* ZnS (zinc(II) sulfide) in R3m, (0001) in-plane biaxial strain of +1.5%: HSE06 theoretical E_g^dir 3.173 eV, strain-induced change in total energy 4.223 meV per atom, average in-plane stress (tensile positive) 2.215 GPa; vs lab value: unstrained ZnS (β, F-43m): band gap 3.6 eV (0 K)
* Ba3Sc4O9 in R-3: MACE-MPA-0 (machine-learned potential) lowest zone-center optical phonon frequency (negative if imaginary) 51.95 cm^-1
* Li2CdSnBr6 in R3: LDA (remark: doubtful: it includes the strain energy of another functional's geometry) ΔE_f -1.33 eV/atom
* Ba4Li3AgAs4 in Imm2: HISS+SOC theoretical band-gap energy 1.44 eV
* ZrAu5Sb in P4/mmm: HSE06 electronic density of states near the Fermi level (within about 0.2 eV) 0.431 states/eV per atom, Hill shear modulus 20.83 GPa, modulus of elasticity (Hill average) 58.63 GPa, c11 117.0 GPa, c12 96.21 GPa, c13 95.98 GPa
* NaLaYAg in P4mm: PET-OMat-S (machine-learned potential) (remark: without LO-TO splitting) highest-frequency Γ mode without LO–TO splitting 142 cm^-1
* POF in P2_1: rVV10 cell length a 4.576 angstrom, unit-cell edge length b 4.402 angstrom, c-axis lattice parameter 4.972 angstrom, ρ_calc 2.298 g/cm^3, average nearest-neighbour interatomic distance 1.628 angstrom, angle between the a and c axes of the conventional cell 107.8 °
* hexagonal sodium antimonide: GGA-PBEsol theoretical E_g^dir 0.439 eV; vs lab value: band gap 1.1 eV (hexagonal, Na3As type, n-type)
* InBi in F-43m: WC electronic density of states near the Fermi level (within about 0.4 eV) 0.141 states/eV per atom
* SrAlInSnO6 in R3: HSE06 highest zone-center phonon frequency of the computed cell 690.0 cm^-1, mixing energy relative to SrIn2SnO6 and SrAl2SnO6 in the R3 structure -2.190 meV per atom
* Zn6S2TeSe3 in P1, +0.75% uniaxial strain along [001]: r²SCAN cell volume per atom 22.6 Å^3/atom
* TaNbAg in P4/nmm: r²SCAN ΔE_f 0.14 eV/atom
* SrMnGe in P4/nmm: optB88-vdW electronic density of states near the Fermi level (within about 0.4 eV) 0.734 states/eV per atom, spin polarization near the Fermi level -25.09 %, maximum atom-resolved spin moment 2.213 Bohr magnetons; vs lab value: ordered moment 3.29 μB (powder, for Mn, neutron diffraction)
* calcite calcium carbonate, at 4 gigapascals: GGA-PBEsol lowest zone-center optical phonon frequency (negative if imaginary) 71.27 cm^-1
* TaMoW3 in I4mm: SevenNet-l3i5 (machine-learned potential) (remark: without LO-TO splitting) highest-frequency Γ mode without LO–TO splitting 185 cm^-1
* RbLaAu2Br6 in R3, at the lattice parameters of RbLaIn2Br6: HSEsol theoretical band-gap energy 2.95 eV
* B31 nickel monosilicide, (100) in-plane biaxial strain of +1%: LDA theoretical band-gap energy 0.00 eV; vs lab value: unstrained NiSi (Pnma): band gap 0 eV (metallic, no gap)
* Ba3CaIr2Ag2N2 in Fmmm: GGA-PBEsol cell volume per atom 23.1 Å^3/atom
* RbSnAlF6 in P1, on the lattice of CsSnAlF6: GGA-PBEsol (remark: without LO-TO splitting) highest-frequency Γ mode without LO–TO splitting 595 cm^-1
* Mg2ZnSSe2 in P3m1: GGA-PBEsol lowest zone-center optical phonon frequency (negative if imaginary) 29.73 cm^-1
* Pb9Te2Se in C2/m: r²SCAN cell volume per atom 32.7 Å^3/atom
* SrV2O6 (strontium metavanadate) in C2/m, at the lattice parameters of BaV2O6: GGA-PBEsol lowest zone-center optical phonon frequency (negative if imaginary) 86.94 cm^-1
* LuH2Cl in R-3m, on the lattice of LuH2Br: r2SCAN+D3(BJ) theoretical E_g^dir 2.238 eV
* L12 NbRu3 in Pm-3m, -2.4% biaxial strain in the (111) plane: PET-OMat-S (machine-learned potential) lowest zone-center optical phonon frequency (negative if imaginary) 110.2 cm^-1
* Hf2Ti2C in P-3m1, at the lattice parameters of Hf2Ti2O: MGGAC electronic density of states near the Fermi level (within about 0.2 eV) 0.549 states/eV per atom
* RuNi2Ga3 in P4/mmm: r²SCAN ΔE_f -0.37 eV/atom
* thortveitite-type YDS: SCAN (remark: doubtful: it includes the strain energy of another functional's geometry) ΔE_f -3.60 eV/atom
* Cs2KRbTe2 in P-4m2: GGA-PBEsol cell volume per atom 52.3 Å^3/atom
* Mg2BeO3 in Cc: GGA-PBEsol Hill shear modulus 59.35 GPa, modulus of elasticity (Hill average) 156.3 GPa, Poisson's ratio (Voigt–Reuss–Hill average) 0.317, longitudinal wave speed c_L in a polycrystal 8.703 km/s, transverse elastic wave velocity in the polycrystal 4.505 km/s
* SrCuAs in P-6m2: HSE06 cell volume per atom 22.7 Å^3/atom
* SrBi2O4 in C2/m, (100) in-plane biaxial strain of -0.75%: r2SCAN+D3(BJ) cell length a 19.35 angstrom, unit-cell edge length b 4.296 angstrom, c-axis lattice parameter 5.985 angstrom, ρ_calc 7.618 g/cm^3, average nearest-neighbour interatomic distance 2.128 angstrom, minimum first-shell coordination distance d_min of Bi 2.010 angstrom; vs lab value: SrBi2O4 (C2/m): a = 19.301, b = 4.356, c = 6.105 Å (X-ray powder diffraction, on the paper's own axes); unstrained SrBi2O4 (C2/m): density 7.392 g/cm³ (from XRD lattice parameters)
* Ba2SrSc in F-43m: rev-vdW-DF2 electronic density of states near the Fermi level (within about 0.2 eV) 1.463 states/eV per atom, ⟨v_F⟩ 1.872 10⁵ m/s